Computed values

With PBEsol, we obtain for Al4HgAs4S (R3m, rhombohedral) a volume per atom of 23.2 Å³ per atom. Calculations on RhTa (P4/nmm, tetragonal) with PET-OMAD-S (machine-learned potential) yield a volume per atom of 15.8 Å³ per atom. With SevenNet-l3i5 (machine-learned potential), we obtain for Ni2TaB2 (I4/mmm, tetragonal) a volume per atom of 9.8 Å³ per atom. With PBEsol, we obtain for Sc3RuCu2 (P4/mmm) a volume per atom of 16.4 Å³ per atom. With Stillinger-Weber (force field), we obtain for ordered Hg0.2Zn0.8S (I-4, tetragonal) (-0.8% (001) biaxial strain) a volume per atom of 20.7 Å³ per atom. Calculations on Cd4Au (I4/mmm, tetragonal) with r2SCAN yield a volume per atom of 20.7 Å³ per atom. With PET-OMAD-S (machine-learned potential), we obtain for W3Hf (P4/mmm, tetragonal) a volume per atom of 16.6 Å³ per atom. With SCAN+rVV10, we obtain for ordered Hf1.5Zr0.5BiP (P3m1, trigonal) a volume per atom of 20.9 Å³ per atom. With HSE06, we obtain for ZnAgCuSiSTe3 (P1, triclinic) (-0.8% (001) biaxial strain) a volume per atom of 25.9 Å³ per atom. With PBEsol, we obtain for Al2PtHf6 (P-62m, hexagonal) (under 4 GPa) a volume per atom of 19.1 Å³ per atom. Calculations on ReHfSe2Te2 (P-6m2, hexagonal) with rVV10 yield a volume per atom of 26.0 Å³ per atom. Calculations on Al2GeS (I-42d) with r2SCAN yield a volume per atom of 21.9 Å³ per atom. With PET-OMat-S (machine-learned potential), we obtain for AuAg2 (Immm, orthorhombic) a volume per atom of 17.8 Å³ per atom. With HSE06, we obtain for BiAuPt6 (Fm-3m, cubic) a volume per atom of 16.5 Å³ per atom. Calculations on HgCuAgSiS4 (I-4, tetragonal) with HSE06 yield a volume per atom of 21.0 Å³ per atom. Calculations on NaLiTe (Pnma) with r2SCAN yield a volume per atom of 24.5 Å³ per atom. Measurements on it find a volume of 25.07 Å³/atom (diffraction). With rev-vdW-DF2, we obtain for Zr3Mg5 (I4/mmm, tetragonal) a volume per atom of 21.8 Å³ per atom. With MACE-MPA-0 (machine-learned potential), we obtain for Hf2CCd (R3m) a volume per atom of 17.7 Å³ per atom. Calculations on Y2AlSi2 (Immm) with OFR2 yield a volume per atom of 20.0 Å³ per atom. When Y2AlSi2 (Immm) is measured, the volume is 20.17 Å³/atom (diffraction). With SCAN+rVV10, we obtain for ordered W0.5Mo0.5 (P42/mmc, tetragonal) a volume per atom of 15.8 Å³ per atom. Calculations on SnZrRa2O6 (Fm-3m, cubic) with PBEsol yield a volume per atom of 14.7 Å³ per atom. With PET-OMAD-S (machine-learned potential), we obtain for Si5C (I-4m2, tetragonal) (under 5 GPa) a volume per atom of 15.7 Å³ per atom. Calculations on ZrSnS4 (I-4) with r2SCAN yield a volume per atom of 29.8 Å³ per atom. With r2SCAN+D3(BJ), we obtain for Tl3Pd2 (P-3m1, trigonal) a volume per atom of 21.8 Å³ per atom.